At the TPSS level, pseudocubic Si₃P₄ in P4̄3m (under biaxial strain of +1.5% in the (110) plane) shows a calculated VBM–CBM gap of 0.45 eV.
According to TASK, orthorhombic In₂AlBP₄ in Amm2 has a calculated VBM–CBM gap of 0.95 eV.
According to DSH, zinc-blende AlAs in F-43m has a calculated VBM–CBM gap of 2.24 eV. In the lab, AlAs (F-43m) shows a band gap of 2.16 eV (cubic, indirect).
According to HSE06 hybrid DFT, monoclinic CuAgPb₂N₂O₂ in Pm (remark: doubtful: it relaxed to a cell whose proportions differ from the given one's by over 8%) has a calculated VBM–CBM gap of 0.00 eV.
At the DFT-LDA level, rhombohedral Pb₃MgSe₂Te₂ in R3m (under biaxial strain of +2% in the (101̄0) plane) (remark: doubtful: the gap is so narrow that the bands may be crossed or inverted) shows a calculated VBM–CBM gap of 0.12 eV.
According to HISS, PtGe2 in Pnnm (+2% biaxial strain in the (001) plane) has a calculated VBM–CBM gap of 0.00 eV. In the lab, unstrained PtGe2 (Pnnm) shows a band gap of 0 eV (metallic, no gap).
At the r2SCAN meta-GGA level, monoclinic Au-Ag compound Au₄Ag in C2/m shows a calculated VBM–CBM gap of 0.00 eV.
According to DFT (PBEsol), monoclinic strontium sulfide (Sr₆S₅) in C2/m has a calculated VBM–CBM gap of 0.00 eV.
At the HSE06 hybrid DFT level, tetragonal ZnCdAt₄ in I4̄ (superlattice period 1 + 1) shows a calculated VBM–CBM gap of 2.59 eV.
At the HISS+SOC level, Ba3Lu4O9 in R3 (+1.5% shear strain between [1-100] and [0001]) shows a calculated VBM–CBM gap of 5.70 eV. Experimentally, unstrained Ba3Lu4O9 (R3) has a band gap of 5.64 eV (powder, diffuse reflectance).
According to HSE06+D3(BJ), monoclinic lithium oxide (LiO₈) in C2/m has a calculated VBM–CBM gap of 0.00 eV.
At the TASK level, tetragonal lithium cadmium tin selenide (Li₂CdSnSe₄) in I4̄2m shows a calculated VBM–CBM gap of 2.45 eV. As measured, Li2CdSnSe4 (orthorhombic) has a band gap of 2.2 eV.
According to HSE06 hybrid DFT, rhombohedral In₃Al₂N₄As in R3m (under biaxial strain of -1% in the (101̄0) plane) has a calculated VBM–CBM gap of 0.00 eV.
According to DFT (PBEsol), monoclinic Ca₉Te₂Se in C2/m has a calculated VBM–CBM gap of 0.00 eV.
At the HSE06 hybrid DFT level, Ti4BN3 in Pm-3m (on the lattice of Zr4BN3) shows a calculated VBM–CBM gap of 0.00 eV.
At the HSE06 hybrid DFT level, rhombohedral Mg₅ZnS₃Se₃ in R3 shows a calculated VBM–CBM gap of 3.58 eV.
According to AM05, InGa2N2Sb in Cm has a calculated VBM–CBM gap of 0.00 eV.
According to N12-SX, cubic strontium calcium gold arsenide (SrCaAuAs) in F4̄3m has a calculated VBM–CBM gap of 0.60 eV.
According to DD-PBE0, orthorhombic gallium monoxide in Immm has a calculated VBM–CBM gap of 3.40 eV.
According to TASK, LiCuGa2Se4 in I-4 (+0.75% uniaxial strain along [110]) has a calculated VBM–CBM gap of 1.89 eV.
According to r2SCAN meta-GGA, monoclinic Hf-W compound HfW in P2₁/m has a calculated VBM–CBM gap of 0.00 eV.
At the r2SCAN meta-GGA level, tetragonal Nb-Mo compound NbMo₃ in P4₂/mmc shows a calculated VBM–CBM gap of 0.00 eV.
At the LDA (VWN) level, RbBr in P63/mmc shows a calculated VBM–CBM gap of 3.57 eV. As measured, RbBr (Fm-3m) has a band gap of 7.7 eV (single crystal).
At the HSE06 hybrid DFT level, zincblende zinc sulphide (-2% uniaxial strain parallel to [001]) shows a calculated VBM–CBM gap of 3.34 eV. Experimentally, unstrained ZnS (β, F-43m) has a band gap of 3.6 eV (0 K).
At the r2SCAN meta-GGA level, Mg2Sc2Au2AgZn in P-4m2 shows a calculated VBM–CBM gap of 0.00 eV.
According to TASK, ZrRuIrAl in Imm2 has a calculated VBM–CBM gap of 0.28 eV.
At the GW (G0W0@PBE) level, GaAlN2 in P3m1 shows a calculated VBM–CBM gap of 4.31 eV.
According to r2SCAN meta-GGA, ZrW2Si2 in P4/mbm (on the lattice of ZrTa2Si2) has a calculated VBM–CBM gap of 0.00 eV.
According to r2SCAN meta-GGA, cubic Zr-Ag-In compound Zr₆AgIn in Pm3̄ has a calculated VBM–CBM gap of 0.00 eV.
At the HSE06 hybrid DFT level, monoclinic Zn₃BiClI₂ in Pm shows a calculated VBM–CBM gap of 0.80 eV.
According to MGGAC, Ca2SnTe3 in Immm (-1% uniaxial strain along [010]) has a calculated VBM–CBM gap of 1.55 eV.
At the DFT (PBEsol) level, rocksalt magnesium telluride (external pressure of 2 GPa) shows a calculated VBM–CBM gap of 0.39 eV. Experiment gives MgTe (phase not stated) at ambient pressure a band gap of 3.6 eV.